Calculated properties

C2MoV (R-3m)
functional: PW91
N(E) within ~0.2 eV of E_F: 0.563 states/eV per atom
mean carrier speed at the Fermi energy: 5.086 10⁵ m/s

spinel MoNa2O4
functional: AM05
remark: without LO-TO splitting
highest phonon wavenumber at q = 0 (without LO–TO splitting): 892 cm⁻¹
experiment: highest zone-centre phonon = 888 cm⁻¹ (cubic spinel, powder, 300 K, Raman spectroscopy)

zinc-blende ZnS (F-43m), +2.4% biaxial strain in the (001) plane
functional: DFT (r2SCAN)
ΔE vs. the undeformed cell: 6.165 meV per atom
avg. in-plane stress (+ = tension): 2.102 GPa

L12 Ag3Mg
functional: PET-OMAD-S (machine-learned potential)
remark: without LO-TO splitting
highest phonon wavenumber at q = 0 (without LO–TO splitting): 229 cm⁻¹

YCu (Pm-3m)
functional: DFT (r2SCAN)
cell volume per atom: 20.7 Å³/atom

Nb2AlC MAX phase (P63/mmc)
functional: DFT-PBE
cell volume per atom: 14.6 Å³/atom

Rb2BrCl (P4/mmm)
functional: DFT-PBEsol
cell volume per atom: 37.7 Å³/atom

GeN2Zn (R-3m), under biaxial strain of -1.2% in the (0001) plane
functional: RPBE
orientationally averaged effective hole mass (harmonic average): 0.642 m_0
ΔE vs. the undeformed cell: 4.518 meV per atom
avg. in-plane stress (+ = tension): -5.880 GPa

NaNCO (R3m)
functional: DFT (r2SCAN)
calculated E_gap: 5.00 eV

CuPdSn2 (P-3m1)
functional: DFT-PBE
formation energy: -0.27 eV per atom

ordered AlP0.5Sb0.5 (P-4m2), -1.2% [110] uniaxial strain
functional: GLLB-SC
calculated smallest direct gap: 1.269 eV

K2S (Fm-3m), +1% [111] uniaxial strain
functional: HSE06@PBE
calculated E_gap: 3.34 eV